Simulation summary

PBE run on barium monoferrite (Fe2BaS4) in I4/m, uniaxially strained by +1% along [100] finished: lattice constant c = 5.212 Å, density = 3.980 g/cm³, mean distance to the nearest neighbour = 2.364 Å, shortest distance from S to its first shell of neighbours = 2.203 Å, longest distance from S to its first shell of neighbours = 2.205 Å, mean transverse strain = -0.324 % [measured: unstrained Fe2BaS4 (β, I4/m): a = 7.678, c = 5.292 Å]
PBEsol run on ordered Zr0.75Ti0.25O2 in I-42m (remark: doubtful) finished: lattice constant c = 10.38 Å
PBEsol run on Li2TaNbO6 in R3, +1.5% biaxial strain in the (10-10) plane finished: lattice constant c = 14.40 Å, density = 5.634 g/cm³, mean distance to the nearest neighbour = 1.949 Å, shortest distance from Ta to its first shell of neighbours = 1.906 Å, longest distance from Ta to its first shell of neighbours = 2.106 Å, strain normal to the (10-10) plane = -0.896 %
PBEsol run on NiCo6Fe2Si3 in I4/mmm, uniaxially strained by -1% along [100] finished: lattice constant c = 16.64 Å, density = 8.004 g/cm³, mean distance to the nearest neighbour = 2.370 Å, shortest distance from Co to its first shell of neighbours = 2.350 Å, longest distance from Co to its first shell of neighbours = 2.754 Å, mean transverse strain = 0.391 %
r²SCAN+rVV10 run on AlBN2 in P-6m2 (remark: doubtful: two programs disagree under rev-vdW-DF2) finished: lattice constant c = 6.902 Å
LDA run on tetragonal zirconia (remark: doubtful) finished: lattice constant c = 5.115 Å [measured: a = 3.572, c = 5.192 Å (tetragonal, 298 K, in oxidized Zr(Cr0.15Fe0.85)2 powder, XRD Rietveld)]
PBEsol run on CuC6 in P6/mmm (remark: doubtful) finished: lattice constant c = 3.727 Å
PBEsol run on Zr2PbBaO6 in I4mm, uniaxially strained by -0.5% along [100] finished: lattice constant c = 8.434 Å, density = 7.094 g/cm³, mean distance to the nearest neighbour = 2.181 Å, shortest distance from Ba to its first shell of neighbours = 2.859 Å, longest distance from Ba to its first shell of neighbours = 3.078 Å, mean transverse strain = 0.143 %
LDA run on La2Ag4AlGa in R-3m (remark: doubtful) finished: lattice constant c = 23.89 Å
PBEsol run on ordered MgSe0.25Te0.75 in P-4m2, (100)-plane biaxial strain: +1.5% finished: lattice constant c = 12.71 Å, density = 3.634 g/cm³, mean distance to the nearest neighbour = 2.725 Å, shortest distance from Se to its first shell of neighbours = 2.619 Å, longest distance from Se to its first shell of neighbours = 2.638 Å, strain normal to the (100) plane = -1.381 %
PBE run on Sn2Au7Rb4 in R-3m, (11-20)-plane biaxial strain: +2.25% finished: lattice constant c = 30.20 Å, density = 7.731 g/cm³, mean distance to the nearest neighbour = 2.993 Å, shortest distance from Au to its first shell of neighbours = 2.662 Å, longest distance from Au to its first shell of neighbours = 2.835 Å, strain normal to the (11-20) plane = -2.543 % [measured: unstrained Sn2Au7Rb4 (R-3m): a = 6.801, c = 29.09 Å (single crystal, single-crystal X-ray diffraction)]
PBEsol run on B2CS in R3m, at 3 GPa (remark: doubtful) finished: lattice constant c = 14.59 Å
PBEsol run on Os3LaSi2 in P6/mmm, uniaxially strained by +1% along [11-20] finished: lattice constant c = 3.739 Å, density = 12.72 g/cm³, mean distance to the nearest neighbour = 2.582 Å, shortest distance from La to its first shell of neighbours = 3.184 Å, longest distance from La to its first shell of neighbours = 3.739 Å, mean transverse strain = -0.362 %
PBE run on AlGa3AsSb3 in P3m1, (10-10)-plane biaxial strain: -2% finished: lattice constant c = 13.91 Å, density = 5.063 g/cm³, mean distance to the nearest neighbour = 2.588 Å, shortest distance from Sb to its first shell of neighbours = 2.636 Å, longest distance from Sb to its first shell of neighbours = 2.666 Å, strain normal to the (10-10) plane = 1.244 %
LDA run on AuCu3Mg2 in R-3m (remark: doubtful) finished: lattice constant c = 12.81 Å
PBEsol run on Y2PCl3 in P4/mmm, (100)-plane biaxial strain: -1.5% finished: lattice constant c = 5.152 Å, density = 3.436 g/cm³, mean distance to the nearest neighbour = 2.616 Å, shortest distance from Y to its first shell of neighbours = 2.576 Å, longest distance from Y to its first shell of neighbours = 2.743 Å, strain normal to the (100) plane = 0.274 %
PBEsol run on InNa2BC2 in P-6m2 finished: lattice constant c = 8.816 Å
PBE run on Zr2GeSiO8 in I-4, (100)-plane biaxial strain: -2% finished: lattice constant c = 10.45 Å, density = 5.590 g/cm³, mean distance to the nearest neighbour = 1.794 Å, shortest distance from Zr to its first shell of neighbours = 2.115 Å, longest distance from Zr to its first shell of neighbours = 2.328 Å, strain normal to the (100) plane = 1.682 %
PBEsol run on 14H-SiC in P3m1, -1.5% biaxial strain in the (10-10) plane finished: lattice constant c = 34.78 Å, density = 3.284 g/cm³, mean distance to the nearest neighbour = 1.870 Å, shortest distance from Si to its first shell of neighbours = 1.869 Å, longest distance from Si to its first shell of neighbours = 1.885 Å, strain normal to the (10-10) plane = 0.570 % [measured: unstrained SiC (P3m1): a = 3.08, c = 35.277 Å (diffraction); unstrained SiC (phase not stated): density 3200 kg/m³ (filament)]
PBE run on ZrHfAl4C5 in R3m, uniaxially strained by +1.5% along [11-20] finished: lattice constant c = 40.96 Å, density = 5.448 g/cm³, mean distance to the nearest neighbour = 2.090 Å, shortest distance from C to its first shell of neighbours = 1.948 Å, longest distance from C to its first shell of neighbours = 2.398 Å, mean transverse strain = -0.324 %
LDA run on GeSi3 in P3m1, +2% biaxial strain in the (10-10) plane finished: lattice constant c = 6.476 Å, density = 3.113 g/cm³, mean distance to the nearest neighbour = 2.366 Å, shortest distance from Ge to its first shell of neighbours = 2.375 Å, longest distance from Ge to its first shell of neighbours = 2.435 Å, strain normal to the (10-10) plane = -0.876 %
PBE run on MnCrY2O6 in P-6m2, (10-10)-plane biaxial strain: +2.4% finished: lattice constant c = 11.95 Å, density = 4.871 g/cm³, mean distance to the nearest neighbour = 2.020 Å, shortest distance from Y to its first shell of neighbours = 2.269 Å, longest distance from Y to its first shell of neighbours = 2.310 Å, strain normal to the (10-10) plane = -2.505 %
PBEsol run on CuW in P4/nmm, (100)-plane biaxial strain: -0.8% finished: lattice constant c = 5.451 Å, density = 14.91 g/cm³, mean distance to the nearest neighbour = 2.564 Å, shortest distance from W to its first shell of neighbours = 2.614 Å, longest distance from W to its first shell of neighbours = 3.208 Å, strain normal to the (100) plane = 0.959 %
PBEsol run on In2Sc2YN5 in R3m, uniaxially strained by +0.75% along [11-20] finished: lattice constant c = 39.36 Å, density = 6.409 g/cm³, mean distance to the nearest neighbour = 2.282 Å, shortest distance from Sc to its first shell of neighbours = 2.245 Å, longest distance from Sc to its first shell of neighbours = 2.312 Å, mean transverse strain = -0.178 %
PBE run on Si2GeSn in P3m1, +2.4% biaxial strain in the (10-10) plane finished: lattice constant c = 13.88 Å, density = 3.977 g/cm³, mean distance to the nearest neighbour = 2.493 Å, shortest distance from Si to its first shell of neighbours = 2.419 Å, longest distance from Si to its first shell of neighbours = 2.598 Å, strain normal to the (10-10) plane = -1.090 %
LDA run on ordered Mg0.5Zn0.5O in P4/mmm, uniaxially strained by -1% along [100] finished: lattice constant c = 4.205 Å, density = 5.495 g/cm³, mean distance to the nearest neighbour = 2.091 Å, shortest distance from Mg to its first shell of neighbours = 2.091 Å, longest distance from Mg to its first shell of neighbours = 2.102 Å, mean transverse strain = 0.261 %
PBEsol run on ordered Si0.5Sn0.5O2 in P-4m2 (remark: doubtful) finished: lattice constant c = 6.122 Å
PBE run on AlNiY3S7 in P6_3, (0001)-plane biaxial strain: -1% (remark: not the ground state; doubtful) finished: lattice constant c = 6.180 Å, shortest distance from Ni to its first shell of neighbours = 2.425 Å, longest distance from Ni to its first shell of neighbours = 2.458 Å, strain normal to the (0001) plane = 0.973 %
PBEsol run on NbW7 in P-4m2, uniaxially strained by -0.8% along [100] finished: lattice constant c = 5.047 Å, density = 17.86 g/cm³, mean distance to the nearest neighbour = 2.590 Å, shortest distance from W to its first shell of neighbours = 2.506 Å, longest distance from W to its first shell of neighbours = 3.107 Å, mean transverse strain = 0.173 %
PBEsol run on In9NiCoK in P-6m2, (10-10)-plane biaxial strain: +1.2% finished: lattice constant c = 4.319 Å, density = 7.039 g/cm³, mean distance to the nearest neighbour = 2.777 Å, shortest distance from In to its first shell of neighbours = 2.494 Å, longest distance from In to its first shell of neighbours = 3.267 Å, strain normal to the (10-10) plane = -0.893 %
PBE+D3(BJ) run on 3R-MoSSe in R3m, uniaxially strained by -1% along [11-20] finished: lattice constant c = 18.43 Å, density = 6.294 g/cm³, mean distance to the nearest neighbour = 2.439 Å, shortest distance from S to its first shell of neighbours = 2.398 Å, longest distance from S to its first shell of neighbours = 2.405 Å, mean transverse strain = 0.222 %
PBE run on rhombohedral FeF3 in R-3c finished: lattice constant c = 13.48 Å, density = 3.280 g/cm³, mean distance to the nearest neighbour = 1.946 Å, shortest distance from Fe to its first shell of neighbours = 1.946 Å, longest distance from Fe to its first shell of neighbours = 1.946 Å [measured: a = 5.194, c = 13.335 Å (diffraction), density 3.52 g/cm³ (293 K)]